Simulation summary

compound	space group	case	theory	remark	computed electronic band gap [eV]	measured
monoclinic Nb2S5	P2/m	P = 4 GPa	PBEsol	-	0.00	-
hexagonal WMo3N4	P63mc	+2% biaxial strain parallel to (0001)	PBEsol	-	0.00	-
corundum V2O3	-	applied [0001]–[1-100] shear of +1.5%	LDA	-	0.00	unstrained V2O3 (C2/c): band gap 0.6 eV (at an unstated temperature)
orthorhombic B8N7P	Fmm2	-	GLLB-SC	-	3.81	-
tetragonal Ruddlesden-Popper Sr3Hf2O7	-	-	r2SCAN	-	4.27	-
rhombohedral GeSi4C5	R3m	P = 6 GPa	optB88-vdW	-	0.00	-
half-Heusler TiCoSb	-	P = 2 GPa	GW (G₀W₀@PBE)	-	1.43	-
hexagonal W3MoTe8	P-6m2	-	optB88-vdW+U	-	0.79	-
Zn2SnGeO6	R3	-	HSE06@PBE	doubtful: the step to a band edge, which was taken from another method's bands, may not hold here	2.88	-
rutile MgF2	P42/mnm	-	HSE06@PBE	-	9.11	band gap 12.2 eV
SrCl2	P42/mnm	-	HSE06	-	6.65	SrCl2 (Fm-3m): band gap 7.5 eV
orthorhombic La2ScAl3O9	Cmmm	P = 4 GPa	PBE	-	2.23	-
rhombohedral TaNb2Mo3Co7	R3m	-	r2SCAN	-	0.00	-
HfZrN2	P-3m1	on the lattice of HfMoN2	WC	-	0.00	-
cubic Mg3ZnO4	Pm-3m	-	PBE	-	2.18	-
SnSSe	P3m1	+2.4% biaxial strain in the (0001) plane	PBE0@PBE	-	1.92	SnSSe (alloy, P-3m1): band gap 1.59 eV (nanostructure, diffuse reflectance)
Pt6Ge2Si	P-62m	-	WC	-	0.00	-
trigonal TiO2	P3221	-	HSE06	-	5.06	TiO2 (phase not stated): band gap 3.0 eV (bulk)
cubic SrZrO3	Pm-3m	P = 5 GPa	HSE06	-	4.98	-
orthorhombic TiGeO4	Cmmm	P = 5 GPa	PBEsol	-	1.25	-
Al2AsSb	P-4m2	-	PBE	-	0.71	-
reidite (ZrSiO4)	-	-1% biaxial strain parallel to (100)	PBEsol	-	4.23	unstrained ZrSiO4 (I41/amd): band gap 7.1 eV (estimate from synchrotron-excited luminescence spectra)
trigonal Hg6S5Se	P3m1	-	r2SCAN0	-	0.82	-
hexagonal CrSi2	P6422	uniaxial ε_[0001] = +2.4%, ε⊥ = 0	HSEsol	-	1.39	unstrained CrSi2 (P6222): band gap 0.3 eV (approximate value)